Calculated properties

## ordered Mg0.75Zn0.25O [No. 166], under biaxial strain of -1.5% in the (10-10) plane
optB88-vdW results
calculated band gap Eg: 3.39 eV

## orthorhombic tridymite (silica) [No. 20], under biaxial strain of -2.4% in the (100) plane
PBE results
calculated band gap Eg: 6.36 eV
experiment: unstrained SiO2 (phase not stated): band gap = 9.0 eV (300 K)

## O4TiV [No. 119]
revTPSS results
calculated band gap Eg: 0.00 eV

## TiSiO4 [Cmmm]
HSE03 results
calculated band gap Eg: 2.40 eV

## zirconium ditelluride (ZrTe2) [No. 164]
rev-vdW-DF2 results
calculated band gap Eg: 0.00 eV

## B2CrFe4Si [No. 140], at p = 10 GPa
PBE results
calculated band gap Eg: 0.00 eV

## LaLuO3 [P3m1], +1.5% biaxial strain in the (0001) plane
PW91 results
calculated band gap Eg: 4.05 eV
experiment: unstrained LaLuO3 (perovskite, Pnma): optical gap = 5.6 eV

## ordered AgCl0.5Br0.5 [No. 166], under biaxial strain of +1.5% in the (0001) plane
WC results
calculated band gap Eg: 0.56 eV

## Cd4Mg3SeTe6 [No. 8], +2% equibiaxial strain in (001), other strain components zero
PBEsol+D3 results
calculated band gap Eg: 1.29 eV

## HfZrO4 [P21/m]
HSE06@PBE results
calculated band gap Eg: 6.24 eV

## Pd3Ni4 [R3m], no spin
revPBE results
calculated band gap Eg: 0.00 eV

## GaSSeTl [No. 160]
rSCAN results
calculated band gap Eg: 0.27 eV

## InNbO4 [I-4m2], at 15 GPa
rSCAN results
calculated band gap Eg: 2.35 eV

## lithium hydride (LiH) [No. 194]
HSE06@PBE results
calculated band gap Eg: 2.70 eV

## MgZnO2 [P3m1]
GW (G0W0 from PBE) results
calculated band gap Eg: 3.41 eV
experiment: MgZnO2 (alloy, P63mc): band gap = 4.5 eV (film)

## GeHf4O16SiSn2 [No. 115], under uniaxial strain of -3% in the [100] direction
HSEsol results
remark: doubtful: the cells may differ in a second way, such as a distortion that only some of them made, so their differences needn't come from the stated change
calculated band gap Eg: 4.47 eV